Simulation summary

KAlS<sub>2</sub> in C2/c by DFT-PBEsol => bulk modulus K 18 GPa
Pb<sub>4</sub>Ge<sub>3</sub>Sn in R3m by DFT-PBEsol => bulk modulus K 40 GPa
IrPdCuGa in F-43m by DFT-HSE06 => bulk modulus K 207 GPa
NbWS3Se in P3m1 by rVV10 => bulk modulus K 55 GPa
Cd<sub>3</sub>Sc<sub>3</sub>Sb<sub>3</sub>SeS<sub>2</sub> in Cm by PET-OMat-S (machine-learned potential) => bulk modulus K 37 GPa
RbCuSe in P6<sub>3</sub>/mmc by PET-OMat-S (machine-learned potential) => bulk modulus K 33 GPa
HfTiSnO<sub>6</sub> in P312 by SevenNet-l3i5 (machine-learned potential) => bulk modulus K 191 GPa
HfAuCuZn in F-43m by DFT-HSE06 => bulk modulus K 139 GPa
AuSnAs in P3m1 by HSE12s => bulk modulus K 83 GPa
Ga<sub>2</sub>AlPAs<sub>2</sub> in I-4m2 by PET-OMAD-S (machine-learned potential) => bulk modulus K 69 GPa
orthorhombic CrB by DFT-PBEsol => bulk modulus K 321 GPa; vs experimental value: bulk modulus 269 GPa (powder, X-ray diffraction under hydrostatic compression)
CaPb<sub>2</sub>Br<sub>2</sub>Cl<sub>4</sub> in Cm by vdW-DF-C09 => bulk modulus K 28 GPa
LuCuOS in Cmme by SevenNet-0 (machine-learned potential) => bulk modulus K 97 GPa
Na<sub>2</sub>InScS<sub>4</sub> in P-3m1 by PET-MAD-S 1.6 (machine-learned potential) => bulk modulus K 53 GPa
BaAs in C2/m by DFT-PBEsol => bulk modulus K 37 GPa
Sc<sub>2</sub>TiN<sub>2</sub> in R-3m by PET-MAD-S 1.6 (machine-learned potential) => bulk modulus K 129 GPa
Co<sub>2</sub>PtNiAl<sub>2</sub> in P4mm by PET-OMat-S (machine-learned potential) => bulk modulus K 177 GPa
HgZn<sub>5</sub>S<sub>4</sub>Se<sub>2</sub> in P3m1 by PET-OMat-S (machine-learned potential) => bulk modulus K 60 GPa
K2Y2Se3S in Cm by DFT-PBEsol (remark: doubtful: it relaxed to a cell whose proportions differ from the given one's by over 8%) => bulk modulus K 40 GPa
WTi<sub>3</sub>N<sub>4</sub> in P3m1 by PET-OMat-S (machine-learned potential) => bulk modulus K 215 GPa
LaAgAu<sub>3</sub>In in R3m by MACE-MPA-0 (machine-learned potential) => bulk modulus K 77 GPa
Au<sub>2</sub>Ag<sub>5</sub> in C2/m by PET-OMat-S (machine-learned potential) => bulk modulus K 100 GPa
NaCdBi in F-43m by PET-MAD-S 1.6 (machine-learned potential) => bulk modulus K 33 GPa
MgIn<sub>2</sub>GeN<sub>4</sub> in I-42m by DFT-r2SCAN => bulk modulus K 149 GPa